Simulation summary

We ran DFT-PBE on HgBi2 (space group Fmmm, #69) and found that its V/N is 32 Å^3/atom.
As measured, AgGaSeS (alloy, I-42d) has a band gap of 2.33 eV (nanostructure, UV-vis absorption edge extrapolation). We ran PBE0 on AgGaSeS (space group I2_12_12_1, #24) and found that its calculated minimum direct band gap is 2.292 eV.
We ran DFT-PBE on SnPbTeSe (space group Cm, #8) and found that its V/N is 31 Å^3/atom.
We ran DFT-PBE on ScGaBN3 (space group P-3m1, #164) and found that its V/N is 11 Å^3/atom.
When MgSiNSb (space group P3m1, #156) ([0001] axis strained uniaxially by -1%) is calculated with DFT-HSE06, the calculated minimum direct band gap is 0.912 eV.
When Sc2CN (space group R-3m, #166) is calculated with DFT (LDA), the ΔHf is -1.4 eV atom⁻¹.
We ran LDA (VWN) on CuCoNi2 (space group F-43m, #216) and found that its magnetic moment per atom is 0.6 Bohr magnetons per atom.
When Cd3PAs (space group Pmm2, #25) is calculated with DFT-PBEsol, the V/N is 24 Å^3/atom.